1. magnesium silicon nitride (space group Cm): PBEsol elastic Debye temperature θD 830.4 K [experiment: MgSiN2 (Pna21): Debye temperature = 900 K (polycrystal, from elastic constants)]
2. MoTiCN (space group R3m): PBEsol cell volume per atom 9.8 Å³ per atom
3. neptunium diselenide (space group P4/nmm): HSE06 density of states N(E) averaged over approximately EF ± 0.2 eV 0.178 states/eV per atom, spin polarization near EF 25.95 %, largest single-site spin moment (m_max) 3.699 μB
4. LaTeO (space group Cmce): r²SCAN+rVV10 (remark: doubtful) refractive index n (λ = 589 nm) 3.165, optical constant k at λ = 589 nm 1.680
5. Cd3MgS3Se (space group Pmmm): HSE06 computed band-gap energy 0.86 eV
6. rock-salt YP (space group Fm-3m): PBEsol cell volume per atom 22.0 Å³ per atom [experiment: volume = 22.57 Å³/atom (diffraction)]
7. PdAg6 (space group R-3): MACE-MPA-0 (machine-learned potential) G_VRH 30.52 GPa, Hill-averaged Young's modulus 82.43 GPa, elastic constant C11 143.6 GPa, elastic constant C12 71.38 GPa, elastic constant C13 61.23 GPa, elastic constant C33 151.5 GPa
8. Co4WNb5 (space group P4/mmm): PET-OMat-S (machine-learned potential) (remark: doubtful: it relaxed to a cell whose proportions differ from the given one's by over 8%) elastic constant C44 55.68 GPa, VRH Poisson's ratio 0.366